We ran LDA on RbKCdTe (rubidium potassium cadmium telluride) in F-43m and found that its mean atomic volume is 34.1 Å³/atom.
We ran PET-OMAD-S (machine-learned potential) on ordered W0.75Mo0.25O3 in I4mm (+2.4% uniaxial strain along [100], other dimensions held) and found that its strain energy is 12.00 meV/atom and its stress along the uniaxial loading direction (positive for tension) is 11.23 GPa.
When kyanite (Al2SiO5) in P-1 (-1% biaxial strain in the (001) plane) is calculated with HSE06 (remark: doubtful: a label or description may not fit the structure that was computed), the calculated smallest valence-to-conduction band gap at the same k-point is 7.993 eV. As measured, unstrained Al2SiO5 (kyanite, P-1) has a band gap of 9.4 eV (300 K, normal-incidence specular reflectance).
We ran r2SCAN on SrCa5Se6 (strontium calcium selenide) in C2/m and found that its mean atomic volume is 27.0 Å³/atom.
We ran HSE06 on the Fe-Ni compound Fe7Ni3 in C2/m (-1% uniaxial strain along [001]) and found that its calculated VBM–CBM gap is 0.00 eV.
When CCr4OZn2 in P-3m1 is calculated with PBEsol (remark: not the ground state; doubtful), the bulk modulus B0 is 198 GPa.
When the Sc-Au-Ag compound ScAuAg in I4mm is calculated with HSE06, the mean atomic volume is 18.5 Å³/atom.
We ran r2SCAN on the Ag-Bi compound Ag7Bi3 in C2/m and found that its average Bi-site bond length (12 nearest neighbors) is 3.137 Å.
We ran B1WC on C3Si2 in C2/m and found that its calculated smallest valence-to-conduction band gap at the same k-point is 2.631 eV.
When HoFe3B2 (holmium iron boride) in P6/mmm is calculated with PBEsol (remark: doubtful), the N(E) within ~0.2 eV of EF is 1.427 states/eV per atom.
We ran PBEsol on ScPbIO6 in P312 and found that its wavenumber of the lowest-lying optical phonon at the Brillouin zone centre (negative if imaginary) is 73.74 cm^-1, its mean high-frequency relative permittivity is 4.709 and its polarization-averaged long-wavelength refractive index is 2.170.
We ran SevenNet-0 (machine-learned potential) on AsIn3NSb in Cm and found that its relative energy vs. the Cm ordering with 33% heteroatomic pairs is 0.368 meV/atom.
When ScAg2SbS4 in P2/m is calculated with PBEsol, the modulus of rigidity (Hill average) is 21.32 GPa, the polycrystalline Young's modulus (Hill) is 58.80 GPa, the median optical excitation energy is 2.707 eV, the ν (Hill average) is 0.379, the isotropic aggregate VP is 4.474 km s⁻¹ and the shear sound speed (polycrystalline) is 1.976 km s⁻¹.
We ran PBEsol on Pt7Cu in Fm-3m (+2% biaxial strain in the (001) plane) and found that its mean atomic volume is 14.8 Å³/atom. In the lab, unstrained Pt7Cu (Fm-3m) shows a volume of 14.77 Å³/atom (diffraction).
We ran r2SCAN on the Fe-Co-Pt compound FeCoPt5 in R3m (+1% uniaxial strain along [0001]) and found that its magnetic moment per atom is 0.96 Bohr magnetons per atom.
We ran PBEsol on Fe2O3Pr2Se2 in I4/mmm (-1.5% biaxial strain in the (001) plane) and found that its mean atomic volume is 15.2 Å³/atom.
We ran PET-MAD-S 1.6 (machine-learned potential) on HfTiSi in P4/nmm and found that its wavenumber of the lowest-lying optical phonon at the Brillouin zone centre (negative if imaginary) is 94.00 cm^-1.
We ran HSE06 on TiRu6Ge6 (titanium ruthenium germanide) in P6/mmm (remark: doubtful: it includes the strain energy of another functional's geometry) and found that its E_f is -0.28 eV atom⁻¹.
We ran r2SCAN+rVV10 on MoTaS2Se2 in P-6m2 (+1.6% biaxial strain in the (0001) plane) and found that its N(E) within ~0.2 eV of EF is 0.455 states/eV per atom.
When the Pt-Ir-Cu-Al compound PtIrCu2Al2 in Fmm2 is calculated with optB88-vdW, the N(E) within ~0.2 eV of EF is 0.483 states/eV per atom.
We ran PBEsol on PdAlCl6 (palladium aluminum chloride) in P-1 and found that its E_f is -0.89 eV atom⁻¹.
When the Hf-Al compound Hf5Al in P-62m is calculated with PET-MAD-S 1.6 (machine-learned potential), the mean atomic volume is 21.3 Å³/atom.
When Ir4Sb4TeS3 in R3 is calculated with revPBE0, the calculated smallest valence-to-conduction band gap at the same k-point is 2.715 eV and the median optical excitation energy is 5.204 eV.
We ran r2SCAN on KTaN2 (potassium tantalum nitride) in Fd-3m and found that its unit cell dimension a is 8.851 Å, its calculated density is 4.753 g/cm^3 and its average distance from each atom to its closest neighbor is 2.355 Å.
We ran PET-OMat-S (machine-learned potential) on the Hf-Mn-Au compound Hf2MnAu9 in P4/mmm and found that its E_f is -0.18 eV atom⁻¹.
When CaBiO3 in R-3 is calculated with Hartree-Fock, the median optical excitation energy is 14.12 eV.
When the Mg-In-Sn compound Mg4In3Sn in P4/mmm is calculated with r2SCAN, the mean atomic volume is 22.8 Å³/atom.
We ran PBEsol on CaFO in C2/m and found that its conduction-band effective mass is 1.29 m_e.
When BrNTi in R-3m (+1.5% biaxial strain in the (0001) plane) is calculated with LDA, the calculated smallest valence-to-conduction band gap at the same k-point is 1.111 eV.
When the Mn-Co-Sn compound Mn2CoSn3 in Cmmm is calculated with WC, the N(E) within ~0.2 eV of EF is 0.697 states/eV per atom, the spin polarization near the Fermi level is -51.79 % and the highest spin moment of any atom is 2.188 μB.
We ran r2SCAN on MoGe2 (molybdenum germanide) in P6_222 (-0.75% biaxial strain in the (0001) plane) and found that its strain along the (0001) plane normal is 0.480 %.
When Ag2Li2TiS4 in C2 is calculated with LDA, the calculated VBM–CBM gap is 1.48 eV.